Formula  Method  Lattice constant a [Å]  Unit-cell parameter b [Å]  Unit-cell edge length c [Å]  Unit-cell angle β [degrees]  experiment
β-tungsten oxide (W10O29)  r2SCAN+U  12.139  3.775  23.650  94.77  a = 12.08, b = 3.782, c = 23.62 Å (polycrystal, powder X-ray diffraction, on the paper's own axes)